Computed values

| compound | symmetry | case | measured | theory | remark | result |
|---|---|---|---|---|---|---|
| TaCo3 | R-3m | +4.5% uniaxial strain along [0001] | unstrained TaCo3 (R-3m): volume = 12.21 Å³/atom (diffraction) | PBE | - | average volume per atom 12 Å^3/atom |
| SnZnO2 | P4/nmm | - | - | rev-vdW-DF2 | - | a 3.942 angstrom; length of lattice vector c 8.796 angstrom; density ρ 5.250 g/cm³; mean NN distance 2.141 angstrom |
| V2NbMoO8 | Cmmm | +0.8% uniaxial strain along [001] | - | PBEsol | - | a 6.568 angstrom; lattice parameter b 6.695 angstrom; length of lattice vector c 5.750 angstrom; density ρ 5.499 g/cm³; mean NN distance 1.944 angstrom; shortest bond length from V to its first coordination sphere 1.933 angstrom |
| CuBr-IV | P4/nmm | +2.25% biaxial strain in the (001) plane, other dimensions held | unstrained CuBr (F-43m): electronic permittivity = 4.4, refractive index = 2.116 (at 589 nm) | PBE+D4 | doubtful: a control may not isolate what it is meant to, or may not be quite as described | orientationally averaged electronic relative permittivity ε$_r$,∞ 5.283; directionally averaged long-wavelength refractive index 2.298 |
| beta-Si3N4 | P63/m | started as P63/m | Si3N4 (Fd-3m): band gap = 5.05 eV | TPSS | - | theoretical E$_g$ (direct) 4.576 eV |
| WNbO$_4$ | Cmmm, no. 65 | +4.5% biaxial strain in the (001) plane | - | PET-MAD-S 1.6 (machine-learned potential) | - | elastic strain energy 77.68 meV/atom; average in-plane stress (tensile positive) 23.28 GPa |
| ThGeSe | I4/mmm, no. 139 | -2.4% uniaxial strain along [100] | - | PBEsol | - | D(E) averaged from about 0.2 eV below to about 0.2 eV above E$_F$ 0.190 states/eV per atom; elastic strain energy 5.325 meV/atom; axial stress under uniaxial loading (tensile positive) -3.119 GPa |
| Si$_2$C$_3$ | I-4m2, no. 119 | +2.4% uniaxial strain along [001], other dimensions held | - | PBEsol | - | electron effective mass 0.37 m0 |
| MgAl2HfO6 | P4/mmm | - | - | MACE-MPA-0 (machine-learned potential) | without LO-TO splitting | ω$_{max}$(Γ) 841 cm⁻¹ |
| LiCu$_4$PAs$_2$ | P4/mmm, no. 123 | at 12 GPa | - | PBEsol | - | average volume per atom 16 Å^3/atom |
| ZnSe$_2$ (zinc diselenide) | Pa-3, no. 205 | on the lattice of CdSe2 | - | SCAN | - | theoretical E$_g$ (direct) 1.053 eV |
| SnSi$_5$Ge$_6$ | Pm, no. 6 | +1.6% uniaxial strain along [100] | - | LDA | doubtful: the gap is so narrow that the bands may be inverted | electron effective mass 0.14 m0 |